formula  space group  system  experiment  theory  remark  result
(100) Sb2BiBrI2 surface  P21, monoclinic  t_film = 8.7 Å  -  HSE06@PBE  -  computed lowest direct band-gap energy E_dir 1.845 eV
WMoS2Te2  Cm, monoclinic  nanosheet, 1 layer thick  -  r2SCAN+D3(BJ)  -  average nearest-neighbor distance 2.504 Å; thickness t measured between outermost atomic centres 3.684 Å; lattice parameter a 3.364 Å; b-axis length 5.767 Å
r-boron nitride  -  nanosheet, 3-layer-thick film  BN (R3m): optical gap = 6.15 eV (film, 1 layer, 4 K, deep-UV reflectance contrast)  HSE06@PBE  -  computed band gap 5.57 eV
portlandite (CaH2O2)  -  nanosheet, 2-layer-thick film  -  LDA  -  electron affinity (EA) 1.11 eV
cadmium(II) oxide (CdO)  Fm-3m, cubic  (110)-oriented surface, t_film = 11.8 Å  CdO (Fm-3m): mean surface energy = 0.5 J/m² (rough surface enthalpy from heat of dissolution of powder, heat of solution calorimetry)  PBE+D3  doubtful: it includes the strain energy of another functional's geometry  surface formation energy 1.47 J/m²
In4O3Te3  Cm, monoclinic  -  -  PET-MAD-S 1.6 (machine-learned potential)  -  volume per atom 23.1 Å^3/atom
(10-10) Zn2SSe surface  P63mc, hexagonal  t_film = 6.7 Å  -  PBE0@PBE  -  electron affinity (EA) 3.07 eV
Sn3GeC4  -  nanosheet  -  PBE+D3(BJ)  doubtful: the cell and its end members may not have kept one structure  enthalpy of mixing from the two-dimensional end members GeC and SnC of the same structure type 31.90 meV/atom
(001) cubic CsO4Cl surface  -  t_film = 16.2 Å  -  PBE0@PBE  -  ionization potential (IP) 8.77 eV
SnSiO4  Cmmm  -  -  WC  -  computed band gap 2.05 eV
zinc-blende mercuric sulfide  -  substitutional bromine impurity at the sulfur site, 1 of 16 replaced  -  LDA  -  substitution energy E_sub -0.27 eV
(0001) ilmenite zinc tin trioxide surface  -  t_film = 19.1 Å  -  WC  -  ionization potential (IP) 6.76 eV